r²SCAN predicts that In5B6Se6 in P-1 has a net magnetic moment of 0.00 μB per atom. a photodiode's simulation (drift-diffusion, with HSE06's gap and AMSET on r2SCAN's bands) gives orthorhombic SrSnO3 in Pnma (wavelength: 248, thickness: 2000, diameter: 50, bias: 3, gap: HSE06, bands: semilocal) a photodiode bandwidth of 4.46 GHz, a quantum efficiency at 248 nm of 100 %, a bandwidth-efficiency product of 4.46 GHz and a saturation current density of 400.1 A/cm². r²SCAN predicts that RbZr5N6 (rubidium zirconium nitride) in P-3m1 has a volume of 13.4 Å³ per atom. r2SCAN with the gap of HSE06, with independent particles predicts that MgZr4N6 in C2/m has a film's extinction coefficient k at 248 nm of 1.43 and a film's refractive index n at 248 nm of 2.74. r2SCAN+rVV10 gives TiZrMnK6O4F8 in C2/m a density of 3.33 g/cm³, an energy above competing phases of 41 meV/atom and a cohesive energy of 4.96 eV/atom. TASK predicts that In3TaO6 (indium tantalum oxide) in P312 has a theoretical excess of the least direct gap over the band gap in TASK of 0.00 eV. r²SCAN predicts that Li3MgPd4Be16 in P-43m (spin-orbit: if heavy) has a resistivity at 300 K of a square wire 8 nm wide in r2SCAN, with any correction for spin-orbit coupling of 30.0 μΩ cm. r²SCAN predicts that Zn3Hg4Se2S5 in C2 has a formation energy of -0.52 eV per atom. HSE06 predicts that GeSi2H4 in P21/c has a theoretical least direct gap of 2.65 eV. As measured, MoO3 (Pnma) has a refractive index of 2.3. HSE06, of the electrons alone, at long wavelengths predicts that MoO3 (molybdenum oxide) in P63 has a birefringence of 0.134 and a refractive index of 2.214. r²SCAN predicts that the (310) surface of W2MoB6 in Cmcm has a work function of 4.36 eV. In the lab, B6C (Cmcm) shows a volume of 8.21 Å³/atom (diffraction). r²SCAN predicts that B6C in R-3m has a volume of 7.7 Å³ per atom.